Computed values

MoNbS3 (space group #11), applied [001]–[010] shear of +1.5%
functional: GFN1-xTB (tight binding)
density of states within about 0.2 eV of the Fermi energy: 0.409 states/eV per atom
E_strain: 0.467 meV atom⁻¹
shear stress τ: 0.589 GPa

ordered Ga0.875Al0.125P0.375As0.625 (space group #8)
functional: DFT (PBEsol)
mean atomic volume: 21.7 Å^3/atom

GaN (space group #225), fixed AlN cell
functional: PET-OMat-S (machine-learned potential)
G_VRH: 195.7 GPa
isotropic Young's modulus in the Voigt–Reuss–Hill (VRH) scheme: 496.8 GPa
elastic stiffness constant C11: 604.1 GPa
elastic stiffness constant C12: 235.6 GPa
elastic stiffness constant C44: 203.8 GPa
ν_VRH: 0.269
experiment: unstrained GaN (P63mc): shear modulus 123 GPa (isotropic average of measured elastic constants), Young's modulus 308 GPa (single crystal), Poisson's ratio 0.255 (isotropic average of measured elastic constants)

ordered TiSnS2.5Te1.5 (space group #6), +2.4% equibiaxial strain in (001)
functional: PBE+D3(BJ)
lattice parameter a: 6.646 Å
b lattice parameter: 3.709 Å
cell length c: 11.84 Å
density: 4.985 g cm⁻³
⟨dNN⟩: 2.571 Å
distance from titanium to the closest atom in its first coordination shell: 2.374 Å

ordered In0.875Al0.125N (space group #8)
functional: DFT (r2SCAN)
lattice parameter a: 11.27 Å
b lattice parameter: 6.975 Å
cell length c: 8.253 Å
density: 6.589 g cm⁻³
⟨dNN⟩: 2.071 Å
angle β between the conventional lattice vectors a and c: 132.9 °

zinc-blende Sn0.5Ge0.5, at p = 6 GPa
functional: PET-MAD-S 1.6 (machine-learned potential)
H − H(Pmma): -41.84 meV atom⁻¹

CuAgZr2Si4 (space group #115), +1% [110] uniaxial strain, lateral dimensions fixed
functional: DFT-LDA
density of states within about 0.2 eV of the Fermi energy: 0.394 states/eV per atom
E_strain: 1.457 meV atom⁻¹
uniaxial stress (+ tensile, − compressive): 2.870 GPa

orthorhombic SiSe2
functional: PBEsol+D3
remark: doubtful: it relaxed to a cell whose proportions differ from the given one's by over 8%; without LO-TO splitting
highest-frequency Γ mode without LO–TO splitting: 507 1/cm
experiment: highest zone-centre phonon 515 cm⁻¹ (bulk chain structure of edge-sharing tetrahedra, Raman)

ordered Sn0.1Si0.4Ge0.5 (space group #119)
functional: DFT (PBE)
Debye characteristic temperature from elastic data: 390.6 K

Mo3Ta (space group #65)
functional: DFT-LDA
mean atomic volume: 15.5 Å^3/atom

Ni3PdGeSi3 (space group #6), under uniaxial strain of +1% in the [010] direction
functional: DFT (PBE)
mean atomic volume: 13.4 Å^3/atom

Fe7Co (space group Im-3m)
functional: DFT (PBEsol)
E_form: -0.01 eV atom⁻¹